First-principles data

DFT-PBEsol predicts that trigonal TiSnTe4 (space group P-3m1, no. 164) has a density of states within about 0.4 eV of the Fermi level of 0.581 states/eV per atom.
WC gives triclinic Ba4Hf3ZrS12 (space group P-1, no. 2) (-2% [001] uniaxial strain) a calculated band gap of 1.09 eV.
DFT (r2SCAN) gives InGa2AlO6 (space group R3) (-1.5% uniaxial strain along [0001]) a calculated smallest direct gap of 3.547 eV.
SevenNet-0+D3(BJ) (machine-learned potential) predicts that trigonal Ga3AlAs4 (space group P3m1, no. 156) (+3.6% strain along the [0001] axis, no transverse cell relaxation) (remark: without LO-TO splitting) has a highest zone-center phonon of 297 cm-1.
DFT (LDA) gives rhombohedral Co2Ni3Si10 (space group R-3m, no. 166) (+0.5% [0001] uniaxial strain) a volume of 12.5 Å³/atom.
HSE06@PBE gives BN (space group Fmm2) (-1% uniaxial strain along [001]) a calculated band gap of 4.68 eV. Experimentally, unstrained BN (hexagonal, P63/mmc) has a band gap of 6.0 eV (direct).
PET-MAD-S 1.6 (machine-learned potential) predicts that hexagonal TiTaN2 (space group P-6m2, no. 187) (at 8 GPa) has a volume of 9.8 Å³/atom.
PW91 predicts that monoclinic CdZn5S3Se3 (space group Cm, no. 8) ((100) in-plane biaxial strain of +3%) has a hole mass (harmonic mean over directions) of 0.370 m_e.
HSEsol predicts that tetragonal Mn2BiCl (space group P4mm, no. 99) has a calculated band gap of 0.00 eV.
HSE06@PBE gives monoclinic Ga5AlN6 (space group Cm, no. 8) (at 5 GPa) a calculated smallest direct gap of 3.522 eV.
AM05 predicts that tetragonal CaSrSn2O6 (space group P4/mmm, no. 123) (at 1.5 GPa) has a volume of 13.4 Å³/atom.
PW91 predicts that orthorhombic NaMnH4 (space group Cmmm, no. 65) has a density of states within about 0.2 eV of the Fermi level of 0.198 states/eV per atom, a spin polarisation near the Fermi level of -70.68 % and a largest spin moment on one atom of 2.867 μB.
DFT (r2SCAN) gives zinc blende SiGe a volume of 21.3 Å³/atom.
DFT-PBE predicts that monoclinic AlCu2InO4 (space group P2/m, no. 10) has a volume of 12.2 Å³/atom.
DFT-PBE predicts that rhombohedral barium titanate (at 15 GPa) has a volume of 12.1 Å³/atom. In the lab, BaTiO3 (R3m) at ambient pressure shows a volume of 12.83 Å³/atom (diffraction).
MACE-MPA-0 (machine-learned potential) predicts that tetragonal LaNi2P2 (space group I4/mmm, no. 139) ([110]–[001] shear strain: +1.2%) has an energy relative to the unstrained cell of 0.565 meV/atom and a shear stress of 0.987 GPa.
DFT (LDA) predicts that monoclinic Nb2AsP (space group Pc, no. 7) (-1.5% strain along the [100] axis, no transverse cell relaxation) has a calculated band gap of 0.00 eV.
DFT-PBE gives a sheet of Hf2TiS3Se3 (on the lattice of Hf2ZrS3Se3) a mean distance to the nearest neighbour of 2.556 Å, a height between the outermost atoms of 3.192 Å and a mean distance from the Ti site to its 6 nearest neighbours of 2.546 Å.
EAM (force field) predicts that rhombohedral Co2CuAl2 (space group R-3m, no. 166) has a bulk modulus of 89 GPa.
EAM (force field) gives ZrMoCu6 (space group Pmm2) a lowest optical phonon at the zone centre (negative if imaginary) of 60.70 cm⁻¹.
DFT (LDA) predicts that CaI2 (space group Pnnm) has a hole mass (harmonic mean over directions) of 0.586 m_e.
DFT-PBEsol predicts that C14 HfAl2 ((0001) in-plane biaxial strain of +3%) (remark: doubtful: the average over energy may be far from the value at the Fermi level itself, and can even change the other way) has a density of states within about 0.4 eV of the Fermi level of 0.414 states/eV per atom.
r²SCAN+D3(BJ) gives tetragonal SnZnO2 (space group P4mm, no. 99) a formation energy of -1.30 eV/atom.
rev-vdW-DF2 gives Zr2SSe3 (space group P-3m1) (P-3m1 order with 12% unlike pairs) a volume of 24.6 Å³/atom.